Computed values

Calculations on B2 TiNi [Pm-3m] with r²SCAN yield a V/N of 13.3 Å³/atom. As measured, TiNi (P21/m) has a volume of 13.69 Å³/atom (diffraction).
Calculations on monoclinic Cs3KO8Tc2 [C2/m, No. 12] with r²SCAN yield a V/N of 21.5 Å³/atom.
Calculations on orthorhombic MnPt8 [Immm, No. 71] with r²SCAN yield a V/N of 15.2 Å³/atom.
Calculations on hexagonal Ga2IrPdTi2 [P-6m2, No. 187] with r²SCAN yield a V/N of 15.0 Å³/atom.
With r²SCAN, we obtain for TiW3B4 [Pmm2] a V/N of 10.3 Å³/atom.
With r²SCAN, we obtain for LaAgZn [Pnma] a V/N of 23.2 Å³/atom.
With r2SCAN+rVV10, we obtain for cubic FK3Te [Pm-3m, No. 221] a V/N of 28.3 Å³/atom.
With r2SCAN+rVV10, we obtain for monoclinic FeMgSb6 [C2/m, No. 12] a V/N of 27.7 Å³/atom.
With r2SCAN+rVV10, we obtain for tetragonal Ba2La2OSb2 [I4/mmm, No. 139] a V/N of 32.3 Å³/atom.
With r²SCAN, we obtain for orthorhombic Co4Mg9Y11 [Cmmm, No. 65] a V/N of 24.8 Å³/atom.
Calculations on monoclinic CoFS [P2/m, No. 10] with r²SCAN yield a V/N of 13.4 Å³/atom.
Calculations on cubic GaRh [P213, No. 198] with r²SCAN yield a V/N of 14.0 Å³/atom. In the lab, GaRh (Pm-3m) shows a volume of 13.55 Å³/atom (diffraction).
With r2SCAN+rVV10, we obtain for monoclinic Co3RhSe8 [C2/m, No. 12] a V/N of 18.2 Å³/atom.
Calculations on trigonal C2Fr2Pd [P-3m1, No. 164] with r²SCAN yield a V/N of 30.8 Å³/atom.
Calculations on YCuIn [P-62m] with r²SCAN yield a V/N of 20.9 Å³/atom.
Calculations on tetragonal Ca3Pt4Sr [P4/mmm, No. 123] with r²SCAN yield a V/N of 21.8 Å³/atom.
With r²SCAN, we obtain for tetragonal CoCuPd [P4/nmm, No. 129] a V/N of 12.6 Å³/atom.
With r²SCAN, we obtain for tetragonal CaMgP [I4/mmm, No. 139] a V/N of 21.2 Å³/atom.
Calculations on rhombohedral Mn6Ta7 [R-3m, No. 166] with r²SCAN yield a V/N of 15.4 Å³/atom.
Calculations on hexagonal CuPtSn2Zn3 [P63/mmc, No. 194] with r²SCAN yield a V/N of 17.6 Å³/atom.
Calculations on tetragonal FTeY [P4/nmm, No. 129] with r²SCAN yield a V/N of 23.1 Å³/atom.
Calculations on monoclinic Gd4In20Ni11 [C2/m, No. 12] with r²SCAN yield a V/N of 18.9 Å³/atom.
Calculations on Li2SrNpBr8 [P-1] with r2SCAN+U yield a V/N of 33.7 Å³/atom.
With r²SCAN, we obtain for tetragonal O4PoPt2 [I41/a, No. 88] a V/N of 12.5 Å³/atom.